{"formula": "cotunnite (PbCl2)", "sg": "Pnma", "xc": "HSE06 hybrid DFT", "V/N [Å³ per atom]": 27.7, "experiment": "volume = 25.91 Å³/atom (diffraction)"}